First-principles data

We ran RPBE on ordered CdS₀.₅Se₀.₅ (P4̄m2) ((001) in-plane biaxial strain of -1.5%) and found that its mean atomic volume is 28.5 Å³ per atom. When niobium phosphide (Pnma) ((100) in-plane biaxial strain of +2.4%) is calculated with PBEsol, the first-shell Nb bond distance (max.) is 2.713 Å and the strain perpendicular to the (100) plane is -2.076 %. When C₄MoSi₃ (P3m1) is calculated with PBEsol, the density of states within about 0.2 eV of the Fermi energy is 0.263 states/eV per atom. Experiment gives Al2Ba (Fd-3m) a = 8.702 Å. We ran PBEsol on Al₂Ba (Fd3̄m) and found that its density is 4.300 g/cc, its average distance from each atom to its closest neighbor is 3.138 Å, its a-axis lattice constant is 8.392 Å and its average Ba-site bond length (16 nearest neighbors) is 3.518 Å. When Lu4Ni2C5 (Pmm2) is calculated with PBE, the mean atomic volume is 13.2 Å³ per atom. We ran LDA on In2NP (R3m) and found that its density of states within about 0.2 eV of the Fermi energy is 0.128 states/eV per atom. Experiment gives Fe (Im-3m) a Debye temperature of 470 K (α (bcc), ferromagnetic). When bcc Fe (Im-3m) is calculated with PBEsol, the Debye temperature from elastic constants is 516.3 K. We ran r2SCAN on Mg2CdZn2Te5 (Imm2) (+0.75% biaxial strain in the (010) plane) and found that its a-axis lattice constant is 4.502 Å, its length of lattice vector b is 4.446 Å, its lattice parameter c is 32.16 Å, its density is 4.796 g/cc, its average distance from each atom to its closest neighbor is 2.738 Å and its minimum first-shell coordination distance d_min of Te is 2.678 Å. When O₃ScY (R3c) is calculated with MACE-MPA-0 (machine-learned potential), the formation energy per atom is -3.67 eV per atom. When F₆TaZr (Fm3̄m) is calculated with PBEsol, the mean atomic volume is 17.6 Å³ per atom. We ran GW (G0W0@PBE) on O₆Sn₂TiZr (P4mm) (using the Pb₂ZrTiO₆ cell parameters) and found that its computed energy gap is 2.21 eV. When ZrTi3N4 (C2/m) (+1.5% uniaxial strain along [001]) is calculated with TPSS, the density of states within about 0.2 eV of the Fermi energy is 0.409 states/eV per atom.